SevenNet-0 (machine-learned potential) gives Zn3Sb2 (Pn-3m) (at 3 GPa) an atomic volume of 24.5 Å³/atom.
PET-OMAD-S (machine-learned potential) gives Ru4GeSi (P-6m2) (at 6 GPa) an atomic volume of 13.0 Å³/atom.
MACE-MPA-0 (machine-learned potential) predicts that BaMo6S8 (R-3) has an atomic volume of 20.0 Å³/atom. In experiments on BaMo6S8 (R-3), the volume is 19.54 Å³/atom (177 K, diffraction).
PBE+D3(BJ) predicts that InGaAs2 (Pm) has an atomic volume of 25.9 Å³/atom.
PET-MAD-S 1.6 (machine-learned potential) gives AlRe3 (Fm-3m) an atomic volume of 14.4 Å³/atom.
vdW-DF-cx gives Pt2SSe3 (Pm) an atomic volume of 20.5 Å³/atom.
GGA-PBE predicts that In2AlN3 (Cmc2_1) has an atomic volume of 14.0 Å³/atom.
PET-OMAD-S (machine-learned potential) predicts that Ta4NbVN6 (P-6) (at 2.5 GPa) has an atomic volume of 10.8 Å³/atom.
PET-OMat-S (machine-learned potential) gives cubic BAs (F-43m) an atomic volume of 14.0 Å³/atom. Experiment gives BAs (F-43m) a volume of 13.63 Å³/atom (diffraction).
GGA-PBEsol predicts that hcp Lu has an atomic volume of 27.5 Å³/atom. In the lab, it shows a volume of 29.69 Å³/atom (diffraction).
GGA-PBEsol gives BeCdSSe (R3m) an atomic volume of 20.7 Å³/atom.
GGA-PBEsol gives Cd2SbTaAs4 (Pmm2) an atomic volume of 27.7 Å³/atom.